{"formula": "Ba3W2O9", "sg": "R-3c", "case": "Ga substitutional on W, 1 in every 4 substituted", "xc": "TASK", "net spin magnetisation per cell [μ_B]": 2.999, "largest atomic spin magnetic moment [μ_B]": 0.600}
{"formula": "Cu7GaSi2(100)", "sg": "I4/mmm", "case": "t_film = 4.0 Å", "xc": "HSE06 hybrid DFT", "remark": "doubtful: it includes the strain energy of another functional's geometry", "specific surface energy [J m⁻²]": 0.97}
{"formula": "Ca6FeN5", "sg": "P63/mcm", "case": "neutral interstitial F, cell size N_atoms = 24", "xc": "r²SCAN+rVV10", "net spin magnetisation per cell [μ_B]": 5, "largest atomic spin magnetic moment [μ_B]": 2.225}
{"formula": "RhPdZnGa", "sg": "P4mm", "case": "neutral Rh on the Ga site, 32-atom supercell, referenced to the pure elements", "xc": "PET-MAD-S 1.6 (machine-learned potential)", "E_f [eV]": 1.76}
{"formula": "HfTiS2Se2", "sg": "C2/m", "case": "sheet, 1 ML", "xc": "r2SCAN meta-GGA", "VBM depth below vacuum [eV]": 5.82}
{"formula": "YScInAl(110)", "sg": "F-43m", "case": "t_film = 5.0 Å", "xc": "DFT (PBEsol)", "specific surface energy [J m⁻²]": 1.14}
{"formula": "LaIrPtGa2", "sg": "Cmme", "case": "Co substitutional on Pt, 1 in every 6 substituted", "xc": "PET-OMat-S (machine-learned potential)", "ΔE_sub [eV]": 1.61}
{"formula": "TaWCo4", "sg": "P63mc", "xc": "PET-OMat-S (machine-learned potential)", "formation energy [eV per atom]": -0.10}
{"formula": "Ru6Co6Cu3Ni", "sg": "Fmm2", "xc": "HSE06 hybrid DFT", "remark": "doubtful: it includes the strain energy of another functional's geometry", "formation energy [eV per atom]": 0.17}
{"formula": "Rb2TeBr2Cl2I2", "sg": "C2/m", "xc": "AM05", "computed band-gap energy [eV]": 1.85}
{"formula": "inverse perovskite Ba3PbO", "experimental value": "volume = 32.54 Å³/atom (diffraction)", "xc": "vdW-DF", "V/N [A^3/atom]": 35.2}
{"formula": "La3Pd2Si2N3", "sg": "I4/mmm", "xc": "r2SCAN meta-GGA", "DOS near E_F (about ±0.4 eV) [states/eV per atom]": 0.326}
{"formula": "filled beta-Mn-type Mo3Pt2N(001)", "case": "t_film = 8.5 Å", "xc": "r2SCAN meta-GGA", "avg. NN distance r_NN [Å]": 2.230, "film thickness t from the outermost nuclear positions [Å]": 7.654, "minimum nearest-neighbour distance [Å]": 1.932}
{"formula": "Cs2LiAgBr2Cl2", "sg": "Pmm2", "xc": "DFT (PBEsol)", "bulk modulus K [GPa]": 18}
{"formula": "Fe2Ni7", "sg": "P-31m", "xc": "PBEsol+DMFT", "highest long-lived on-site d-electron moment in the paramagnetic (PM) phase [μ_B]": 2.240, "instantaneous d-shell moment (maximum over sites) [μ_B]": 2.583}
{"formula": "ordered Mg0.5Zn0.5Ag", "sg": "Fm-3m", "xc": "WC", "DOS near E_F (about ±0.2 eV) [states/eV per atom]": 0.261, "mean magnitude of the group velocity on the Fermi surface [10⁵ m/s]": 13.45}
{"formula": "Mg3Y3Zn2Al", "sg": "P-62m", "case": "(10-10) surface, 13.1 Å film", "xc": "DFT (PBEsol)", "E_vac − E_F [eV]": 3.18}
{"formula": "Nb5MoC3N3", "sg": "P3m1", "case": "neutral vacant N site (site 1 of 3), cell size N_atoms = 48", "xc": "HSE06 hybrid DFT", "DOS near E_F (about ±0.4 eV) [states/eV per atom]": 0.303}
{"formula": "ilmenite-type ZnSnO3", "sg": "R-3", "case": "Cu substituting for Sn, 1 in 8", "experimental value": "undoped ZnSnO3 (R-3): optical gap = 3.7 eV (at an unstated temperature, by optical absorption)", "xc": "HSE06 hybrid DFT", "remark": "doubtful", "computed maximum bandgap in the neighbourhood of the Fermi energy [eV]": 1.756}
{"formula": "NdTl3", "sg": "Pm-3m", "case": "neutral vacant Nd site, 32-atom cell, Nd-rich growth conditions", "xc": "MACE-MPA-0 (machine-learned potential)", "E_f [eV]": 2.42}
{"formula": "Y6Si2PTe3", "sg": "C2/m", "case": "neutral vacant Si site, cell size N_atoms = 36", "xc": "HISS", "DOS near E_F (about ±0.4 eV) [states/eV per atom]": 0.266}
{"formula": "Co3PtCu3", "sg": "R3m", "xc": "r2SCAN meta-GGA", "DOS near E_F (about ±0.2 eV) [states/eV per atom]": 0.657, "spin polarisation near the Fermi level [%]": -56.08, "largest atomic spin magnetic moment [μ_B]": 2.043}
{"formula": "ordered W0.25Mo0.75Ru3", "sg": "P-6m2", "case": "neutral Mo on the Ru site (next to 3 Mo, 8 Ru and 1 W), cell size N_atoms = 48", "xc": "HSE06 hybrid DFT", "DOS near E_F (about ±0.4 eV) [states/eV per atom]": 0.775}
{"formula": "CrB-type tantalum monoboride", "case": "vanadium substitutional on Ta, 1 in every 14 substituted", "xc": "r²SCAN+SOC", "DOS near E_F (about ±0.4 eV) [states/eV per atom]": 0.204}